First-principles data

crystal  space group  case  method  remark  result  observed
AlSc5N6  P-6m2  -  HSE06+D3(BJ)-ATM  -  calculated band gap 1.9 eV  -
SnZrBa2O6  Fm-3m  at 1.5 GPa  PBEsol  -  unit-cell parameter a 8.276 Å; ρ 6.804 g/cm³; mean nearest-neighbour distance 2.237 Å; mean bond length between the Sn site and its 6 nearest neighbours 2.063 Å  -
RuCuBaAs2  I-4m2  -  WC  -  DOS within ~0.2 eV of EF 0.715 states/eV per atom  -
Mn15V8B6  Fm-3m  -  PBE  -  maximum local spin moment 1.600 μB  -
Fe2BiSbO6  Cm  +2% biaxial strain in the (100) plane  HSE06  -  magnetic moment 1.0 μB per atom  -
Ti3Hf2CN4  C2/m  +3% biaxial strain in the (100) plane  LDA  -  atomic volume 11 A^3/atom  -
Ta2AgLiO6  R3  -1.5% biaxial strain in the (0001) plane, other dimensions held  MACE-MPA-0 (machine-learned potential)  -  strain energy Es 5.064 meV/atom; mean in-plane stress σ∥ (positive = tensile) -4.804 GPa  -
CdIn2SiO6  P-6m2  -  PBE+D3(BJ)  -  atomic volume 13 A^3/atom  -
Al5Ti3  Pmmm  -  PBEsol  -  unit-cell parameter a 3.888 Å; cell parameter along the b axis 4.003 Å; cell length c 8.059 Å; ρ 3.688 g/cm³; mean nearest-neighbour distance 2.744 Å; distance from aluminum to the closest atom in its first coordination shell 2.716 Å  -
WGeO4  P4/mmm  -  PBE  -  ρ 8.941 g/cm³; mean nearest-neighbour distance 2.112 Å; unit-cell parameter a 3.461 Å; cell length c 4.970 Å  -
Co3Ti3GeSi2  P-6  -  BLYP  doubtful: it includes the strain energy of another functional's geometry  E_f -0.5 eV per atom  -
Hf2AlLiO6  Pmm2  -  HSE06  -  calculated min. direct gap 4.232 eV  -
ZnHg2N2  I4/mmm  -  PBEsol  -  DOS within ~0.2 eV of EF 0.252 states/eV per atom  -
TaWMoP3  P-6  -  r2SCAN  doubtful: it includes the strain energy of another functional's geometry  E_f -0.7 eV per atom  -
layered lithium cobalt oxide  R-3m  -  r2SCAN  -  calculated min. direct gap 1.496 eV  -
ordered SnS1.25Se0.75  Cm  at 4 GPa  r2SCAN+rVV10  -  calculated band gap 0.5 eV  SnS1.25Se0.75 (alloy, P-3m1) at ambient pressure: optical gap 1.71 eV (300 K, piezoreflectance)
cubic spinel cadmium indate  -  -  WC  -  atomic volume 14 A^3/atom  volume 13.75 Å³/atom (diffraction)
LuAlTa2O8  P2  -  r2SCAN  -  E_f -3.4 eV per atom  -
ilmenite cadmium metastannate  -  -  PET-OMat-S (machine-learned potential)  -  atomic volume 14 A^3/atom  -
zinc-blende magnesium telluride  -  -  LDA  -  E_f -0.8 eV per atom  MgTe (phase not stated): formation enthalpy -209.3 kJ/mol, or -1.085 eV/atom (298.15 K)
Ag2BaSe2  I4/mmm  -1% biaxial strain in the (001) plane  SevenNet-0 (machine-learned potential)  -  atomic volume 25 A^3/atom  -
SrTiO3 (strontium titanate)  P6_3/mmc  -  PBE+rVV10L+U  -  calculated band gap 2.3 eV  SrTiO3 (Pm-3m): band gap 3.2 eV (298 K)
ordered Sn0.625Si0.375  R3m  -  PBEsol  -  DOS within ~0.2 eV of EF 0.065 states/eV per atom  -
In4AsN3  P-43m  +2.25% uniaxial strain along [111]  SCAN  -  strain energy Es 3.001 meV/atom; uniaxial stress (tension positive) 3.103 GPa  -